Ti in Im-3m by SevenNet-0 (machine-learned potential) (remark: doubtful: the cell is unstable against strain in DFT) => Hill shear modulus 7.10 GPa, isotropic Young's modulus in the Voigt–Reuss–Hill (VRH) scheme 20.77 GPa, elastic modulus C11 96.99 GPa, elastic modulus C12 91.70 GPa, elastic modulus C44 13.40 GPa, Voigt-Reuss-Hill Poisson ratio ν_VRH 0.463 [experiment: shear modulus = 15.3 GPa (β (bcc), 1273 K, average computed from measured single-crystal constants); Ti (P63/mmc): Young's modulus = 110 GPa (approximate), Poisson's ratio = 0.34 (>99% pure)]
InGaZnO4 in R3m, No. 160 by HSE06 => calculated Eg (direct) 2.966 eV [experiment: InGaZnO4 (R-3m): band gap = 3.27 eV (powder, optical gap)]
Sn2FeNbO6 in Pmm2, No. 25, uniaxially strained by +1.6% along [010] by rev-vdW-DF2 => maximum site-projected spin moment 3.883 μ_B, E_strained − E_unstrained 1.132 meV per atom, applied uniaxial stress (σ > 0 for tension) 1.676 GPa
α-NaAlO2 by LDA => V/N 9.2 Å^3/atom
β-GaSe in P63/mmc by PBE+D3 => calculated Eg 0.75 eV [experiment: band gap = 1.94 eV (photoconductivity onset)]
NiRhAl2 in P4/mmm, No. 123 by PBEsol => softest optical mode frequency at q = 0 (negative if unstable) 154.4 1/cm
CdS in P63mc, No. 186, +1% (10-10) biaxial strain by GLLB-SC => calculated Eg 2.18 eV [experiment: unstrained CdS (cubic, F-43m): band gap = 2.41 eV]
willemite-II Si3N4 in I-43d, No. 220, uniaxially strained by +3% along [001] by GFN1-xTB (tight binding) (remark: doubtful) => reciprocal of the direction-averaged inverse hole effective mass 2.443 m_e